First-principles data

At the PET-MAD-S 1.6 (machine-learned potential) level, cubic perovskite PbSnO3 shows a Voigt–Reuss–Hill shear modulus of 88.46 GPa, an aggregate Young's modulus Y (VRH) of 225.3 GPa, a C11 of 299.8 GPa, a C12 of 99.03 GPa and a C44 of 81.28 GPa.

At the HSE06@PBE level, MgC2 in No. 139 shows a calculated bandgap energy of 2.60 eV.

According to DFT (r2SCAN), HfGeO4 in No. 31 has a calculated minimum direct energy gap of 2.738 eV.

At the DFT (PBE) level, Ag2CuSn in No. 11 (+2.4% biaxial strain in the (001) plane) shows an average volume per atom of 18.1 Å3/atom.

According to DFT (PBE), Al3S4 in Fd-3m (+1.12% shear strain between [001] and [110]) has a calculated bandgap energy of 0.00 eV.

In the lab, BN (P63/mmc) shows a band gap of 5.8 eV (hexagonal (h-BN), reflection). At the DFT (r2SCAN) level, h-BN shows a calculated bandgap energy of 4.17 eV.

According to PBE+D3(BJ), alpha-Bi2SeO5 in No. 39 has a CBM effective mass of 0.64 m0.

Experimentally, ZnS (4-layer polytype, P63mc) has a volume of 19.81 Å³/atom (diffraction). At the PET-OMat-S (machine-learned potential) level, 36R-ZnS in R3m shows an average volume per atom of 20.2 Å3/atom.

At the DFT (r2SCAN) level, In3Ga3PAs5 in No. 25 (+1.5% uniaxial strain along [001]) shows an average volume per atom of 25.2 Å3/atom.

According to PBE0@PBE, a sheet of Mg2Br3F (remark: doubtful) has a valence band maximum below the vacuum level of 7.53 eV.

When NiFe (tetrataenite, P4/mmm) is measured, the density is 8.28 g/cm³. According to DFT (PBEsol), NiFe in Pm-3m has a calculated density of 8.610 g/cc, a mean nearest-neighbour distance of 2.430 Å, a cell parameter a of 2.806 Å and a minimum Ni–neighbor distance d_min of 2.430 Å.

At the DFT (r2SCAN) level, Ti in No. 229 (at 6 GPa) shows an average DOS within approximately ±0.2 eV of the Fermi level of 2.047 states/eV per atom and an average Fermi velocity of 3.212 10⁵ m/s.

According to PBE+D3(BJ), WS2 in No. 194 (+2% biaxial strain in the (0001) plane, other dimensions held) has a static ε_r of 11.8.

According to r2SCAN+D3(BJ), W2SeTe3 in P21/m has an average volume per atom of 24.9 Å3/atom.

Experimentally, Si3N4 (P31c) has a volume of 10.49 Å³/atom (diffraction). According to GFN1-xTB (tight binding), α-Si3N4 has an average volume per atom of 11.4 Å3/atom.

At the SevenNet-0 (machine-learned potential) level, CdMnTi2O6 in No. 146 shows a C44 of 32.81 GPa, a ν_H of 0.359, a longitudinal sound speed in the polycrystalline material of 6.410 km s⁻¹, a polycrystalline transverse sound velocity of 3.004 km s⁻¹ and a Θ_D (elastic) of 443.1 K.

According to DFT (PBEsol), ordered Sn0.125Si0.875 in No. 146 (-4.5% biaxial strain in the (11-20) plane, other dimensions held) has a mean nearest-neighbour distance of 2.332 Å, a min. Si–1NN distance of 2.284 Å and a d_max from Si to its first coordination shell of 2.541 Å.

At the DFT (PBE) level, a nanosheet of InTaS2Se2 shows a cell parameter a of 3.666 Å, a lattice parameter b of 6.888 Å, a mean nearest-neighbour distance of 2.523 Å and a distance between the outermost atomic planes of 3.131 Å.

According to DFT (PBEsol), CsPbBr2I in No. 74 (Imma order) has a formation energy from the elements of -1.33 eV/atom.

According to GLLB-SC, a sheet of Mg2SiSe6S has a harmonic average of the effective mass of holes over crystal directions of 0.564 m0.

According to PET-OMAD-S (machine-learned potential), GaAlBN3 in P3m1 has a formation energy from the elements of -0.84 eV/atom.

According to PBE+D3(BJ), W2MoReSe8 in No. 156 (+2% uniaxial strain along [1-100]) has a cell parameter a of 3.320 Å, a c of 25.25 Å, a calculated density of 8.930 g/cc, a mean nearest-neighbour distance of 2.527 Å, a min. Se–1NN distance of 2.513 Å and a d_max from Se to its first coordination shell of 2.548 Å.

According to MACE-MPA-0 (machine-learned potential), ZrSi4CGe4 in No. 160 has an average volume per atom of 19.6 Å3/atom.

Measurements on Cd0.5Zn0.5S0.5Se0.5 (wurtzite, P63mc) find a band gap of 2.43 eV (film, 300 K, optical transmission). At the HSE06@PBE level, CdZnSSe in P3m1 (-1% biaxial strain in the (0001) plane) shows a calculated bandgap energy of 1.41 eV.